Simulation summary

Task: estimate the r2SCAN result for CdZn7Te8 in R3m (+2% biaxial strain in the (0001) plane).
Answer: harmonic mean of the directional hole effective masses 0.289 m_e

Task: estimate the PBE result for the Lu-Co-Al compound LuCoAl in Amm2, orthorhombic.
Answer: volume 16.7 Å3/atom

Task: estimate the PBE result for the Lu-Cr-Fe compound LuCr₂Fe₁₀ in Immm, orthorhombic.
Answer: net magnetic moment μ 1.31 μ_B/atom

Q: What does PET-MAD-S 1.6 (machine-learned potential) give for Nb3WNi4Si4 in Pm (-1.6% biaxial strain in the (001) plane)?
A: The E_strained − E_unstrained is 7.730 meV per atom and the average in-plane stress (σ_xx + σ_yy)/2 (tensile > 0) is -6.043 GPa.

Q: What does PBE give for ordered KNaSi₀.₂₅Ge₀.₇₅As₂ in C2, monoclinic (ε_biax = -3.6% in the (001) plane)?
A: The volume is 27.9 Å3/atom.

Q: What does PBEsol give for ordered Cd₀.₅Hg₀.₅S in Cm, monoclinic (uniaxial strain ∥ [100]: +0.5%) (remark: doubtful: the gap is so narrow that the bands may be inverted)?
A: The harmonic mean of the directional hole effective masses is 0.106 m_e.

Task: estimate the PET-MAD-S 1.6 (machine-learned potential) result for InGaSb2 in R-3m.
Answer: K_0 53 GPa

As measured, unstrained GeS2 (phase not stated) has a band gap of 3.4 eV.
Q: What does HSE06@PBE give for GeS2 in I-42d (+3% uniaxial strain along [110])?
A: The calculated electronic band gap is 3.60 eV.

Task: estimate the PBE result for Ni15Al4Sn in P4/mmm.
Answer: enthalpy of formation -0.38 eV per atom

Q: What does Stillinger-Weber (force field) give for ordered CdS₀.₅Se₀.₅ in R3m, rhombohedral?
A: The elastic constant C44 is 33.44 GPa, the Poisson's ratio (Voigt–Reuss–Hill average) is 0.240, the longitudinal sound velocity v_l (polycrystalline) is 4.447 km/s, the S-wave velocity of the polycrystalline material is 2.600 km/s and the Debye temperature from elastic constants is 288.9 K.

Q: What does PBE give for ordered Ni₂Ge₀.₅Si₀.₅ in P6̄m2, hexagonal?
A: The volume is 11.5 Å3/atom.

Task: estimate the PET-OMAD-S (machine-learned potential) result for the Al-Ag compound AlAg in Pm3̄m, cubic.
Answer: ΔE relative to P4/mmm 37.06 meV per atom

Task: estimate the PBE result for the Mn-Ni-Al compound MnNi₆Al in P4/mmm, tetragonal.
Answer: density of states N(E) averaged over approximately E_F ± 0.2 eV 0.887 states/eV per atom, electron spin polarization in an energy window around E_F -24.52 % and maximum local spin moment 3.201 μ_B

Experiment gives AlAs (F-43m) a volume of 22.67 Å³/atom (diffraction).
Task: estimate the GFN1-xTB (tight binding) result for B1 AlAs.
Answer: volume 16.6 Å3/atom

Task: estimate the PBEsol result for Zn6SnGe in Pmm2.
Answer: volume 16.9 Å3/atom

Task: estimate the PET-OMat-S (machine-learned potential) result for Hf₃VCN₃ in Amm2, orthorhombic (shear strain of +1.5% between the [010] and [001] directions).
Answer: E_strained − E_unstrained 1.102 meV per atom and shear component of the stress tensor 2.089 GPa

Task: estimate the PBE+U result for LiScCoF6 in P42nm.
Answer: volume 12.1 Å3/atom

In experiments on Ge (Fd-3m), the shear modulus is 54.5 GPa (isotropic aggregate from single-crystal elastic data) and the Young's modulus is 128 GPa.
Task: estimate the PBEsol result for 2H-Ge.
Answer: Hill-averaged shear modulus G_H 45.90 GPa, isotropic Young's modulus in the Voigt–Reuss–Hill (VRH) scheme 111.7 GPa, elastic constant C11 133.5 GPa, elastic constant C12 36.79 GPa, elastic constant C13 25.07 GPa and elastic constant C33 150.4 GPa

Q: What does PBE give for the Co-Rh-Al compound Co₃RhAl₄ in Im3̄m, cubic (ε_biax = -2.25% in the (110) plane)?
A: The density ρ is 6.838 g/cm^3, the mean nearest-neighbor separation is 2.452 angstrom, the shortest bond length from Al to its first coordination sphere is 2.452 angstrom, the longest Al bond length in the first coordination shell is 2.512 angstrom and the lattice strain perpendicular to the (110) planes is 1.340 %.

As measured, LaRu4Sb12 (Im-3) has a band gap of 0 eV (a metal, no gap).
Task: estimate the PBE result for skutterudite LaRu₄Sb₁₂.
Answer: calculated electronic band gap 0.00 eV

Task: estimate the PBEsol result for Mg3HgSTe3 in P3m1.
Answer: calculated electronic band gap 0.59 eV

Measurements on Pd (Fm-3m) find a density of 12.03 g/cm³ (293 K) and a = 3.87 Å (fcc).
Task: estimate the PBEsol result for Pd in Fm-3m.
Answer: density ρ 12.17 g/cm^3, mean nearest-neighbor separation 2.739 angstrom, length of lattice vector a 3.873 angstrom and mean distance between the palladium site and the 12 closest atoms 2.739 angstrom

Task: estimate the PBE result for Pb7S4Se3 in R-3m.
Answer: enthalpy of formation -0.55 eV per atom

Task: estimate the PBE0 result for ordered Sc₀.₅In₀.₃₇₅Al₀.₁₂₅N in Pm, monoclinic.
Answer: calculated lowest direct band-gap energy E_dir 3.124 eV

Task: estimate the LDA result for a sheet of BiInSe3.
Answer: E_vac − E_VBM 5.98 eV

Q: What does HSE06@PBE give for AlBN₂ in P3m1, trigonal (under 4 GPa)?
A: The calculated electronic band gap is 5.54 eV.

In experiments on CrSi2 (P6222), the highest zone-centre phonon is 456 cm⁻¹ (single crystal, 295 K, circularly polarised Raman).
Task: estimate the r2SCAN result for hexagonal CrSi₂ (remark: without LO-TO splitting).
Answer: highest phonon wavenumber at q = 0 (without LO–TO splitting) 491 cm^-1

Q: What does MACE-MPA-0 (machine-learned potential) give for ordered Na₀.₅Cs₀.₅Cl₀.₅I₀.₅ in P4/mmm, tetragonal?
A: The volume is 45.4 Å3/atom.

Q: What does PBEsol give for hafnium titanium vanadium nitride (HfTiVN₃) in P3̄m1, trigonal (P3̄m1-type order, 33% pairs of dissimilar atoms)?
A: The calculated electronic band gap is 0.00 eV.

Experiment gives Ag (Fm-3m) a volume of 17.06 Å³/atom (diffraction).
Task: estimate the LDA result for face-centered cubic Ag.
Answer: volume 16.0 Å3/atom

In the lab, CaO (Fm-3m) shows a Poisson's ratio of 0.218 (rock salt, 298 K, Hill average of single-crystal constants, pulse ultrasonics), a longitudinal speed of sound of 8.118 km/s (rock salt, 298 K, Hill average of single-crystal constants, ultrasonic pulse), a transverse speed of sound of 4.928 km/s (rock salt, 298 K, Hill average of single-crystal constants, pulse ultrasonics) and a Debye temperature of 674.9 K (rock salt, 298 K, from elastic constants, Hill average, pulse ultrasonics).
Task: estimate the PBE result for rock salt CaO.
Answer: Poisson's ratio (Voigt–Reuss–Hill average) 0.211, longitudinal sound velocity v_l (polycrystalline) 8.067 km/s, S-wave velocity of the polycrystalline material 4.880 km/s and Debye temperature from elastic constants 664.3 K

When Ca2RuO4 (S-Pbca (insulating)) is measured, the ordered moment is 1.3 μB (for Ru, neutron powder diffraction).
Q: What does rSCAN give for calcium ruthenium oxide (Ca₂RuO₄) in Cmce, orthorhombic?
A: The density of states N(E) averaged over approximately E_F ± 0.4 eV is 0.226 states/eV per atom, the electron spin polarization in an energy window around E_F is -79.07 % and the maximum local spin moment is 1.471 μ_B.